First-principles data

yttrium monosulfide (YS) [Fm-3m], using the YSe cell parameters | PET-OMat-S (machine-learned potential) | G_Hill: 18.57 GPa | polycrystalline Young's modulus (Hill): 49.47 GPa | elastic tensor component C11: 109.6 GPa | elastic tensor component C12: 18.70 GPa | elastic tensor component C44: 9.17 GPa | VRH Poisson's ratio: 0.332 [experiment: unstrained YS (Fm-3m): shear modulus 48.88 GPa (single crystal, isotropic average of ultrasonic single-crystal elastic constants), Young's modulus 125.5 GPa (single crystal, isotropic average of ultrasonic single-crystal elastic constants), C11 250 GPa, C12 20 GPa, C44 30 GPa, Poisson's ratio 0.284 (single crystal, isotropic average of ultrasonic single-crystal elastic constants)]
NaLi2F3 [Immm] | PET-MAD-S 1.6+D3(BJ) (machine-learned potential) | G_Hill: 41.41 GPa | polycrystalline Young's modulus (Hill): 102.9 GPa | Γ-point frequency of the computational cell's topmost phonon branch: 444.1 cm-1 | VRH Poisson's ratio: 0.242 | polycrystalline P-wave velocity: 6.617 km s⁻¹ | polycrystalline transverse sound velocity: 3.859 km s⁻¹
ordered Hg₀.₅Zn₀.₅Se [R3m] | PET-OMAD-S (machine-learned potential) | G_Hill: 19.65 GPa | polycrystalline Young's modulus (Hill): 52.66 GPa | elastic tensor component C11: 82.82 GPa | elastic tensor component C12: 39.01 GPa | elastic tensor component C13: 37.94 GPa | elastic tensor component C33: 99.68 GPa
Cs3KCl4 [Pm-3m] | PET-OMAD-S (machine-learned potential) | G_Hill: 6.89 GPa | polycrystalline Young's modulus (Hill): 17.66 GPa | Γ-point frequency of the computational cell's topmost phonon branch: 120.9 cm-1 | mixing energy relative to KCl and CsCl in the Fm-3m structure: 23.39 meV atom⁻¹ | VRH Poisson's ratio: 0.282 | polycrystalline P-wave velocity: 2.712 km s⁻¹
In2AlPSb2 [I-4m2] | GGA-PBEsol | G_Hill: 26.39 GPa | polycrystalline Young's modulus (Hill): 67.88 GPa | elastic tensor component C11: 94.01 GPa | elastic tensor component C12: 23.89 GPa | elastic tensor component C13: 40.70 GPa
thallium bismuth selenide (TlBiSe₂) [C2/m] | GGA-PBEsol | G_Hill: 22.83 GPa | polycrystalline Young's modulus (Hill): 58.09 GPa | VRH Poisson's ratio: 0.272 | polycrystalline P-wave velocity: 2.975 km s⁻¹ | polycrystalline transverse sound velocity: 1.664 km s⁻¹ | elastic Debye temperature θ_D: 180.0 K
AlB2-type lutetium diboride | PET-OMAD-S (machine-learned potential) | G_Hill: 135.2 GPa | polycrystalline Young's modulus (Hill): 323.9 GPa | elastic tensor component C11: 407.0 GPa | elastic tensor component C12: 51.72 GPa | elastic tensor component C13: 123.2 GPa | elastic tensor component C33: 224.9 GPa
L12 Pd₃Sn | LDA | G_Hill: 70.48 GPa | polycrystalline Young's modulus (Hill): 188.8 GPa | elastic tensor component C11: 265.9 GPa | elastic tensor component C12: 160.5 GPa | elastic tensor component C44: 85.67 GPa | VRH Poisson's ratio: 0.339